First-principles data

crystal; symmetry; case; functional; remark; result; lab value
CaSn2S3; I4/mmm; -; GGA-PBEsol; -; "single-crystal elastic constant C44 18.71 GPa; Poisson's ratio from the Hill-averaged bulk and shear moduli 0.267; aggregate compressional wave velocity V_P 4.871 km s⁻¹; transverse wave speed c_T in a polycrystalline solid 2.745 km s⁻¹; Debye temperature from elastic wave velocities 317.8 K"; -
B2 MnV; -; -; r²SCAN; -; "single-crystal elastic constant C44 102.2 GPa; Poisson's ratio from the Hill-averaged bulk and shear moduli 0.278; aggregate compressional wave velocity V_P 7.655 km s⁻¹; transverse wave speed c_T in a polycrystalline solid 4.247 km s⁻¹; Debye temperature from elastic wave velocities 621.3 K"; -
LuSnO; #129; -; MACE-MPA-0 (machine-learned potential); -; "single-crystal elastic constant C44 13.59 GPa; Poisson's ratio from the Hill-averaged bulk and shear moduli 0.339; aggregate compressional wave velocity V_P 3.514 km s⁻¹; transverse wave speed c_T in a polycrystalline solid 1.734 km s⁻¹; Debye temperature from elastic wave velocities 216.5 K"; -
NaTlHg2Sb2; #164; -; vdW-DF2; -; "single-crystal elastic constant C44 5.59 GPa; Poisson's ratio from the Hill-averaged bulk and shear moduli 0.351; aggregate compressional wave velocity V_P 2.003 km s⁻¹; transverse wave speed c_T in a polycrystalline solid 0.960 km s⁻¹; Debye temperature from elastic wave velocities 98.68 K"; -
Mg3Zn3Se5Te; #156; -; SevenNet-0 (machine-learned potential); -; "single-crystal elastic constant C44 14.98 GPa; Poisson's ratio from the Hill-averaged bulk and shear moduli 0.337; aggregate compressional wave velocity V_P 4.110 km s⁻¹; transverse wave speed c_T in a polycrystalline solid 2.039 km s⁻¹; Debye temperature from elastic wave velocities 229.0 K"; -
HfTa4N4; #87; -; PET-OMat-S (machine-learned potential); -; "single-crystal elastic constant C44 116.2 GPa; Poisson's ratio from the Hill-averaged bulk and shear moduli 0.296; aggregate compressional wave velocity V_P 5.649 km s⁻¹; transverse wave speed c_T in a polycrystalline solid 3.038 km s⁻¹; Debye temperature from elastic wave velocities 442.3 K"; -
cubic cesium lead bromide; #221; -; HSE; -; "single-crystal elastic constant C44 4.61 GPa; Poisson's ratio from the Hill-averaged bulk and shear moduli 0.310; aggregate compressional wave velocity V_P 2.620 km s⁻¹; transverse wave speed c_T in a polycrystalline solid 1.375 km s⁻¹; Debye temperature from elastic wave velocities 131.3 K"; C44 = 2.45 GPa (at 420 K, by inelastic neutron scattering, on a single crystal)
Sr6Pt2Au; #162; -; PET-MAD-S 1.6 (machine-learned potential); -; "single-crystal elastic constant C44 13.97 GPa; Poisson's ratio from the Hill-averaged bulk and shear moduli 0.301; aggregate compressional wave velocity V_P 2.896 km s⁻¹; transverse wave speed c_T in a polycrystalline solid 1.545 km s⁻¹; Debye temperature from elastic wave velocities 151.3 K"; -
Pd2Pt2Al; I4/mmm; -; PET-OMat-S (machine-learned potential); -; "single-crystal elastic constant C44 89.79 GPa; Poisson's ratio from the Hill-averaged bulk and shear moduli 0.342; aggregate compressional wave velocity V_P 4.468 km s⁻¹; transverse wave speed c_T in a polycrystalline solid 2.191 km s⁻¹; Debye temperature from elastic wave velocities 297.1 K"; -
Ta7Mo; #166; -; EAM (force field); -; "single-crystal elastic constant C44 66.47 GPa; Poisson's ratio from the Hill-averaged bulk and shear moduli 0.336; aggregate compressional wave velocity V_P 4.312 km s⁻¹; transverse wave speed c_T in a polycrystalline solid 2.142 km s⁻¹; Debye temperature from elastic wave velocities 274.8 K"; -
Ni3ZnO7; #148; -; PET-MAD-S 1.6 (machine-learned potential); -; "single-crystal elastic constant C44 16.06 GPa; Poisson's ratio from the Hill-averaged bulk and shear moduli 0.315"; -
Y4LaSb5; #87; -; MACE-MPA-0 (machine-learned potential); -; "single-crystal elastic constant C44 22.75 GPa; Poisson's ratio from the Hill-averaged bulk and shear moduli 0.250; aggregate compressional wave velocity V_P 4.146 km s⁻¹; transverse wave speed c_T in a polycrystalline solid 2.393 km s⁻¹; Debye temperature from elastic wave velocities 251.6 K"; -
LuNi2TaO6; #146; -; CHGNet 0.3.0 (machine-learned potential); -; "single-crystal elastic constant C44 54.58 GPa; Poisson's ratio from the Hill-averaged bulk and shear moduli 0.337; aggregate compressional wave velocity V_P 4.975 km s⁻¹; transverse wave speed c_T in a polycrystalline solid 2.467 km s⁻¹; Debye temperature from elastic wave velocities 365.0 K"; -
ordered Cd0.375Hg0.125Zn0.5Te; #160; -; Stillinger-Weber (force field); -; "single-crystal elastic constant C44 15.89 GPa; Poisson's ratio from the Hill-averaged bulk and shear moduli 0.322; aggregate compressional wave velocity V_P 3.496 km s⁻¹; transverse wave speed c_T in a polycrystalline solid 1.792 km s⁻¹; Debye temperature from elastic wave velocities 190.3 K"; -
NiRhAl2; Fm-3m; -; GAM; -; "single-crystal elastic constant C44 125.7 GPa; Poisson's ratio from the Hill-averaged bulk and shear moduli 0.325"; -
Zr2CoAs2; P63/mmc; -; PET-OMat-S (machine-learned potential); -; "single-crystal elastic constant C44 80.69 GPa; Poisson's ratio from the Hill-averaged bulk and shear moduli 0.300; aggregate compressional wave velocity V_P 5.266 km s⁻¹; transverse wave speed c_T in a polycrystalline solid 2.814 km s⁻¹; Debye temperature from elastic wave velocities 359.9 K"; -
V2Ir3Zn; #123; -; PET-MAD-S 1.6 (machine-learned potential); -; "single-crystal elastic constant C44 106.2 GPa; Poisson's ratio from the Hill-averaged bulk and shear moduli 0.331; aggregate compressional wave velocity V_P 4.750 km s⁻¹; transverse wave speed c_T in a polycrystalline solid 2.390 km s⁻¹; Debye temperature from elastic wave velocities 333.4 K"; -
FeMn2TiO6; #146; -; PET-OMat-S (machine-learned potential); -; "single-crystal elastic constant C44 45.96 GPa; Poisson's ratio from the Hill-averaged bulk and shear moduli 0.324; aggregate compressional wave velocity V_P 7.038 km s⁻¹; transverse wave speed c_T in a polycrystalline solid 3.593 km s⁻¹; Debye temperature from elastic wave velocities 541.8 K"; -
HfMgTi2As2; #107; -; SevenNet-0 (machine-learned potential); -; "single-crystal elastic constant C44 11.90 GPa; Poisson's ratio from the Hill-averaged bulk and shear moduli 0.411; aggregate compressional wave velocity V_P 4.630 km s⁻¹; transverse wave speed c_T in a polycrystalline solid 1.802 km s⁻¹; Debye temperature from elastic wave velocities 235.8 K"; -
RuGa2Al6; #189; -; MACE-MPA-0 (machine-learned potential); -; "single-crystal elastic constant C44 28.33 GPa; Poisson's ratio from the Hill-averaged bulk and shear moduli 0.367; aggregate compressional wave velocity V_P 5.254 km s⁻¹; transverse wave speed c_T in a polycrystalline solid 2.407 km s⁻¹; Debye temperature from elastic wave velocities 320.9 K"; -
KLi2LaBi2; P-3m1; -; PET-OMAD-S (machine-learned potential); -; "single-crystal elastic constant C44 12.19 GPa; Poisson's ratio from the Hill-averaged bulk and shear moduli 0.176; aggregate compressional wave velocity V_P 2.664 km s⁻¹; transverse wave speed c_T in a polycrystalline solid 1.671 km s⁻¹; Debye temperature from elastic wave velocities 175.9 K"; -
InSn2; I4/mmm; -; GGA-PBEsol; -; single-crystal elastic constant C44 10.81 GPa; -
Yb2O2S; P-3m1; at 3 GPa; PET-OMat-S (machine-learned potential); -; "single-crystal elastic constant C44 87.24 GPa; Poisson's ratio from the Hill-averaged bulk and shear moduli 0.284; aggregate compressional wave velocity V_P 5.097 km s⁻¹; transverse wave speed c_T in a polycrystalline solid 2.797 km s⁻¹; Debye temperature from elastic wave velocities 374.1 K"; -
Ta4Ti3; P6/mmm; -; PET-MAD-S 1.6 (machine-learned potential); doubtful: the cell is unstable against strain in DFT; "single-crystal elastic constant C44 4.68 GPa; Poisson's ratio from the Hill-averaged bulk and shear moduli 0.414; aggregate compressional wave velocity V_P 3.851 km s⁻¹; transverse wave speed c_T in a polycrystalline solid 1.476 km s⁻¹; Debye temperature from elastic wave velocities 191.3 K"; -
AgNiSn; #216; -; GGA-PBEsol; -; "single-crystal elastic constant C44 24.92 GPa; Poisson's ratio from the Hill-averaged bulk and shear moduli 0.388; aggregate compressional wave velocity V_P 4.080 km s⁻¹; transverse wave speed c_T in a polycrystalline solid 1.745 km s⁻¹; Debye temperature from elastic wave velocities 225.0 K"; -
Hf4AlC3; P63/mmc; -; PET-OMAD-S (machine-learned potential); -; "single-crystal elastic constant C44 114.7 GPa; Poisson's ratio from the Hill-averaged bulk and shear moduli 0.217; aggregate compressional wave velocity V_P 5.232 km s⁻¹; transverse wave speed c_T in a polycrystalline solid 3.144 km s⁻¹; Debye temperature from elastic wave velocities 426.1 K"; -
W2Nb3C5; #166; -; PET-OMAD-S (machine-learned potential); -; "single-crystal elastic constant C44 171.3 GPa; Poisson's ratio from the Hill-averaged bulk and shear moduli 0.309; aggregate compressional wave velocity V_P 6.616 km s⁻¹; transverse wave speed c_T in a polycrystalline solid 3.475 km s⁻¹; Debye temperature from elastic wave velocities 524.8 K"; -
Sc6C3N2; #166; -; GGA-PBEsol; -; "single-crystal elastic constant C44 69.06 GPa; Poisson's ratio from the Hill-averaged bulk and shear moduli 0.341; aggregate compressional wave velocity V_P 7.379 km s⁻¹; transverse wave speed c_T in a polycrystalline solid 3.621 km s⁻¹; Debye temperature from elastic wave velocities 491.9 K"; -
Al3NiPt; #156; -; PET-OMat-S (machine-learned potential); -; "single-crystal elastic constant C44 78.97 GPa; Poisson's ratio from the Hill-averaged bulk and shear moduli 0.269; aggregate compressional wave velocity V_P 5.726 km s⁻¹; transverse wave speed c_T in a polycrystalline solid 3.217 km s⁻¹; Debye temperature from elastic wave velocities 431.2 K"; -
Ir2Pt3; #166; -; PET-OMat-S (machine-learned potential); -; "single-crystal elastic constant C44 66.91 GPa; Poisson's ratio from the Hill-averaged bulk and shear moduli 0.347; aggregate compressional wave velocity V_P 4.277 km s⁻¹; transverse wave speed c_T in a polycrystalline solid 2.071 km s⁻¹; Debye temperature from elastic wave velocities 280.0 K"; -
PtS2 (platinum disulfide); #186; lattice parameters set to PbS2 values; rev-vdW-DF2; -; single-crystal elastic constant C44 8.72 GPa; -
Ba2HfGeO6; #123; -; SevenNet-0 (machine-learned potential); -; "single-crystal elastic constant C44 106.1 GPa; Poisson's ratio from the Hill-averaged bulk and shear moduli 0.245; aggregate compressional wave velocity V_P 6.124 km s⁻¹; transverse wave speed c_T in a polycrystalline solid 3.559 km s⁻¹; Debye temperature from elastic wave velocities 491.9 K"; -